First-principles data

Calculations on HfTiO4 [P-421m] (+0.5% biaxial strain in the (001) plane) with DFT (PBEsol) yield a strain normal to the (001) plane of -0.305 %. With HSE12, we obtain for Cd4PbSe5 [Imm2] (-4.5% uniaxial deformation along [001], cell otherwise fixed) a theoretical band gap of 2.24 eV. With PET-OMat-S (machine-learned potential), we obtain for Al6PdCo5 [Cmmm] (+1.5% uniaxial deformation along [010], cell otherwise fixed) an energy relative to the unstrained cell of 2.405 meV/atom and a uniaxial stress, positive in tension of 4.167 GPa. Calculations on C5H13N3O3 [P-1] ((001) plane strained biaxially by -1%) with r2SCAN+D3(BJ) (remark: doubtful) yield an electron effective mass of 6.84 m_e. Calculations on MgCsP [P4/nmm] with r2SCAN meta-GGA yield a bulk modulus of 22 GPa. Calculations on Ga2Ti5C3 [R-3m] with mBEEF yield a density of states within about 0.2 eV of the Fermi level of 0.301 states/eV per atom. Calculations on Al3InBN5 [Cm] with PET-OMat-S (machine-learned potential) yield a volume of 10.5 Å³/atom. Calculations on VO2 [C2/m] (on the lattice of MnO2) with MS0 yield a magnetic moment of 0.33 μB/atom. With PET-OMat-S (machine-learned potential), we obtain for MnHf2 [C2/m] a lowest optical phonon at the zone centre (negative if imaginary) of 71.14 cm⁻¹. Calculations on PdTa2S6 [C2/m] ((001) plane strained biaxially by +0.75%) with HSE06+D3(BJ) (remark: doubtful) yield a theoretical band gap of 0.48 eV. When PdTa2S6 (C2/m) is measured, the band gap is 0.82 eV (nanostructure, 3 layers). With PBEsol+DMFT, we obtain for CrFePt6 [P4/mmm] a largest lasting moment of a d shell in the paramagnet of 3.609 μB and a largest instantaneous moment of a d shell of 3.833 μB. Calculations on GaBN2 [P-6m2] (pressurized to 2 GPa) with TASK yield an electron effective mass of 0.65 m_e. With SevenNet-l3i5 (machine-learned potential), we obtain for NiFe3Zr2 [R-3m] (remark: not the ground state) a bulk modulus of 134 GPa. Calculations on PuSe2 [P4/nmm] ((001) plane strained biaxially by +1.5%) with DFT (PBEsol) yield a density of states within about 0.2 eV of the Fermi level of 2.115 states/eV per atom, a spin polarisation near the Fermi level of 92.57 %, a largest spin moment on one atom of 4.773 μB, an energy relative to the unstrained cell of 5.410 meV/atom and a mean in-plane stress, positive in tension of 2.549 GPa. With HSE06 hybrid DFT, we obtain for Al2CuCoIr2Ti2 [P-4m2] (parallel magnetic moments) a theoretical band gap of 0.00 eV. Calculations on TiHgCu2S2Se2 [Fmm2] with SevenNet-0 (machine-learned potential) yield a volume of 22.4 Å³/atom.